First-principles data

HSE06 run on ruthenium tetraphosphide (space group P41212) finished: theoretical minimum direct band gap = 1.63 eV [experimental value: RuP4 (r, CdP4 type, P21/c): band gap 0.38 eV (powder, 300 to 500 K, thermal gap, twice the resistivity activation energy, resistivity vs temperature)]
HSE06 run on Rb2PtH2 (space group I4/mmm) finished: theoretical minimum direct band gap = 2.15 eV
HSE06 run on Pb5Ta2O8I4 (space group P1) finished: theoretical minimum direct band gap = 2.66 eV
HSE06 run on copper(I) tetrabromoaluminate (space group P-42c) finished: theoretical minimum direct band gap = 4.11 eV [experimental value: optical gap 4.39 eV (powder, diffuse reflectance onset)]
HSE06 run on RbY2SbSe2 (space group P-3m1) finished: theoretical minimum direct band gap = 1.99 eV
HSE06+D3 run on B4Se5S (space group P21/c) finished: theoretical minimum direct band gap = 2.74 eV, ρ_calc = 3.63 g/cm^3, E_hull (compound itself excluded from the hull) = 100 meV per atom
PBE run on LiHgOCl (space group Pmma) finished: theoretical minimum direct band gap = 1.90 eV
HSE06+D3 run on LiSnF3 (space group R3m) finished: theoretical minimum direct band gap = 5.16 eV, ρ_calc = 4.65 g/cm^3, E_hull (compound itself excluded from the hull) = 28 meV per atom
HSE06 run on CsLuO2 (space group I-42d) finished: theoretical minimum direct band gap = 4.62 eV
r²SCAN+U run on Cs3FeO5 (space group I4/mcm) finished: theoretical minimum direct band gap = 1.03 eV
r2SCAN run on ilmenite-type CuVO3 (space group R-3) finished: theoretical minimum direct band gap = 0.75 eV
HSEsol run on Cs2TlLaI6 (space group Fm-3m) finished: theoretical minimum direct band gap = 3.62 eV, theoretical band gap with SOC = 3.33 eV, ρ_calc = 4.30 g/cm^3, E_hull (compound itself excluded from the hull) = 56 meV per atom
HSE06 run on NaLuHf2O6 (space group Pmn21) finished: theoretical minimum direct band gap = 6.53 eV
HSE06 run on CsRbTe (space group P-62m) finished: theoretical minimum direct band gap = 2.43 eV
r2SCAN run on Mn3O2(SO4)2 (space group P-1) finished: theoretical minimum direct band gap = 0.31 eV
HSE06 run on RbCaBi (space group Pnma) finished: theoretical minimum direct band gap = 1.40 eV
HSE06 run on Bi2ThO3F4 (space group P63/mmc) finished: theoretical minimum direct band gap = 4.59 eV
PBE run on RbCuSe (space group P63/mmc) finished: theoretical minimum direct band gap = 0.08 eV
HSE06 run on Ca2Y2S5 (space group Cmcm) finished: theoretical minimum direct band gap = 2.83 eV
HSE06 run on Tl5BrF4 (space group P4) finished: theoretical minimum direct band gap = 2.72 eV
r²SCANh run on strontium lutetium oxide (space group Pnma) finished: theoretical minimum direct band gap = 5.03 eV, ρ_calc = 8.58 g/cm^3
HSE06 run on Li2MgSnSe4 (space group P2/m) finished: theoretical minimum direct band gap = 0.84 eV [experimental value: Li2MgSnSe4 (orthorhombic diamond-like, Pmn21): band gap 2.62 eV (powder, 300 K, UV-vis-NIR diffuse reflectance)]
HSE06 run on CsLi3Cd2Se4 (space group Imm2) finished: theoretical minimum direct band gap = 2.56 eV
r²SCAN+rVV10 run on TlInO2 (space group Ima2) finished: theoretical minimum direct band gap = 2.05 eV